Computed values

Formula & Symmetry & lab value & Method & Remark & Result \\
\hline
rhombohedral Au$_3$Sn$_2$Pb & R32 & - & GGA-PBEsol & - & mean atomic volume 23.3 Å³ per atom \\
rhombohedral LaYSeP & R3m & - & LDA (VWN) & - & electronic density of states near the Fermi level (within about 0.2 eV) 0.382 states/eV per atom; average electron speed at the Fermi level 6.065 10⁵ m/s \\
cinnabar (HgS) & - & highest zone-centre phonon = 342 cm⁻¹ (Raman and infrared spectroscopy) & rev-vdW-DF2 & without LO-TO splitting & ω$_{max}$(Γ) 315 cm^-1 \\
Cu2ThBr6 & P-31m & - & BEEF-vdW & - & formation energy -1.23 eV/atom \\